Computed values

WC gives the point defect Sn_i^0 in LaSnBi2 in P4/mmm (supercell size: 32 atoms, reference: pure elements) (remark: doubtful: the cell, or its vacuum, may be too small for this result) a formation energy E_f of 1.95 eV.

hybrid DFT (HSE06) predicts that Ni7GaP2 (100) in I4/mmm (5.4 Å thick film) (remark: doubtful: it includes the strain energy of another functional's geometry) has a surface energy γ of 1.69 J/m^2.

hybrid DFT (HSE06) gives the (10-10) surface of GdPt2In in P63/mmc (11.8 Å film) a density of states N(E) averaged over approximately EF ± 0.2 eV of 0.405 states/eV per atom, a spin polarization near the Fermi level of 3.54 % and a highest spin moment of any atom of 7.134 μ_B.

DFT (r2SCAN) predicts that the (100) surface of CuIrS2 in P2/m (5.9 Å film) has an EA of 3.69 eV.

r2SCAN+D3(BJ) predicts that the point defect Nb_Hf (12-fold site) in Hf6GeAs2 in P31m (1/18 substitution) has a substitution energy of 0.47 eV.

DFT (PBEsol) predicts that the (10-11) surface of Ag2CuAl2 in R-3m (7.4 Å film) has a WF of 4.25 eV.

WC predicts that TaNb2W3 in P2/m has a density of states N(E) averaged over approximately EF ± 0.4 eV of 0.734 states/eV per atom.

N12 gives the point defect Fe_Ni in Ni2Mn3O8 in C2/m (1/8 substitution) (remark: doubtful: it includes the strain energy of another functional's geometry) a substitution energy of -0.63 eV.

hybrid DFT (HSE06) gives Nb2O3 (0001) in R-3 (9.6 Å thick film) an E_vac − E_VBM of 5.11 eV.

DFT (r2SCAN) predicts that Hf3O in R-3c has a density of states N(E) averaged over approximately EF ± 0.4 eV of 0.390 states/eV per atom.

hybrid DFT (HSE06) predicts that a neutral Cu vacancy in CuIn2Sn2 in C2/c (30-atom cell, from the pure elements) (remark: doubtful: it includes the strain energy of another functional's geometry) has a formation energy E_f of 0.42 eV.

HISS gives AuBi2Sb (10-10) in R-3m (5.0 Å thick film) (remark: doubtful: it includes the strain energy of another functional's geometry) a surface energy γ of 0.20 J/m^2.

rev-vdW-DF2 predicts that an isolated sheet of BiSbS2I2 in Pmn21 (thickness of 2 layers) has a cleavage energy of 0.42 J/m^2.

r2SCANh gives Ca2MnSnSe4 in P2/m a calculated largest spacing between adjacent energy levels near the Fermi level of 1.882 eV, a calculated occupied-unoccupied gap of 1.882 eV and a highest spin moment of any atom of 4.696 μ_B.

DFT (PBEsol) gives TaNb4Si3 in I4/mcm a minimum optical phonon frequency ω_min at the Γ point (imaginary modes negative) of 108.1 cm-1.

r2SCAN+rVV10 gives the (110) surface of AgAuPdSn in F-43m (9.2 Å film) a WF of 4.54 eV.

HSE06+D3(BJ) gives the point defect Se_i^0 in HfZr3S4Se4 in P1 (supercell size: 24 atoms) a calculated largest spacing between adjacent energy levels near the Fermi level of 0.963 eV and a calculated occupied-unoccupied gap of 0.963 eV.

r2SCAN+rVV10 predicts that the (100) surface of K2MgH4 in I4/mmm (10.0 Å film) has a calculated direct band gap of 3.223 eV.

hybrid DFT (HSE06) gives SrGeF6 in P312 (remark: doubtful: two programs disagree under PBEsol) a calculated energy gap of 8.71 eV.

DFT (PBEsol) predicts that the point defect B_i^0 in Mg5Pt6Ni in Immm (supercell size: 36 atoms) has a density of states N(E) averaged over approximately EF ± 0.4 eV of 0.413 states/eV per atom.

DFT (PBEsol) predicts that the point defect Va_V^0 (site 1 of 2) in V2Mn4GeSi in P4/mmm (supercell size: 32 atoms) has an avg. 1NN radial relaxation around the defect (+ outward, − inward) of -0.066 Å and a maximum host-atom displacement of 0.067 Å.

r2SCAN+SOC predicts that the point defect B_i^0 in Zr2Ti3N5 in Immm (supercell size: 50 atoms) has a density of states N(E) averaged over approximately EF ± 0.4 eV of 0.384 states/eV per atom.

DFT-LDA predicts that Hf3ZrSe5Te3 in Cm has a calculated occupied-unoccupied gap of 0.000 eV.

DFT (r2SCAN) predicts that the point defect La_Ba in BaMgAu2Al2 in P-3m1 (1/9 substitution) (remark: doubtful) has a substitution energy of -0.14 eV.

DFT (PBEsol) gives X1-Lu2SiO5 an a of 9.035 Å, a lattice constant b of 6.610 Å, a c lattice constant of 6.603 Å and an angle β between the conventional lattice vectors a and c of 101.0 degrees. As measured, Lu2SiO5 (P21/c) has a = 8.987, b = 6.706, c = 6.595 Å (X-ray diffraction, on the paper's own axes).

rVV10 gives the point defect Mo_V in 1T-VSe2 (1/9 substitution) (remark: doubtful: the average over energy may be far from the value at the Fermi level itself, and can even change the other way) a density of states N(E) averaged over approximately EF ± 0.4 eV of 0.613 states/eV per atom.

DFT (PBEsol) predicts that the point defect v_Mg^0 in MgMoPd6 in P4/mmm (supercell size: 32 atoms) has a density of states N(E) averaged over approximately EF ± 0.4 eV of 0.701 states/eV per atom.

vdW-DF2 predicts that Hf2Sb in I4/mmm has a density of states N(E) averaged over approximately EF ± 0.4 eV of 0.719 states/eV per atom.

r2SCAN+rVV10 predicts that the (100) surface of Nb4CrN5 in I4/m (10.3 Å film) (remark: doubtful) has a density of states N(E) averaged over approximately EF ± 0.2 eV of 0.328 states/eV per atom.

hybrid DFT (HSE06) predicts that CaYAgS3 (100) in P21/m (7.3 Å thick film) has an E_vac − E_VBM of 5.47 eV.

r2SCAN+SOC gives the (110) surface of VTc in Pm-3m (4.2 Å film) a WF of 4.54 eV.

BEEF-vdW gives a neutral La interstitial in LaAu6Si2 in P4/mmm (36-atom cell) a density of states N(E) averaged over approximately EF ± 0.4 eV of 0.362 states/eV per atom.